First-principles data

- hawleyite (CdS), at 2 GPa: PET-MAD-S 1.6 (machine-learned potential) mean atomic volume 25 Å³/atom; vs expt.: CdS (F-43m) at ambient pressure: volume = 24.81 Å³/atom (diffraction)
- Mn3Fe3Ga2 (C2/m, monoclinic), +1.6% biaxial strain in the (010) plane: DFT-PBEsol mean atomic volume 12 Å³/atom
- GeSi5 (P3m1, trigonal), -2% biaxial strain in the (0001) plane: PET-OMAD-S (machine-learned potential) mean atomic volume 20 Å³/atom
- HfMoN2 (P-3m1), -2% biaxial strain in the (11-20) plane: PET-MAD-S 1.6 (machine-learned potential) mean atomic volume 11 Å³/atom
- AuAg3 (Cmmm): DFT (LDA) mean atomic volume 16 Å³/atom
- Cs3ZnBr5 (I4/mcm, tetragonal), -4.5% biaxial strain in the (001) plane: DFT-PBEsol mean atomic volume 36 Å³/atom
- SnSb2Se2Te2 (R-3m), -1.6% biaxial strain in the (0001) plane: PET-OMat-S (machine-learned potential) mean atomic volume 29 Å³/atom
- hexagonal-diamond Ge, +1% uniaxial strain along [11-20]: PET-OMAD-S (machine-learned potential) mean atomic volume 23 Å³/atom; vs expt.: unstrained Ge (Fd-3m): volume = 22.64 Å³/atom (298 K, diffraction)